Calculated properties

A sheet of 4H-gallium monoselenide (layer count 3) was studied in LDA, where its calculated minimum direct energy gap equals 1.229 eV. Measurements on GaSe (P63mc) find a band gap of 3.5 eV (film, 1 layer, 77 K, scanning tunnelling spectroscopy).

A sheet of orthorhombic palladium disulfide (1-layer) was studied in rVV10, where its calculated minimum direct energy gap equals 1.685 eV.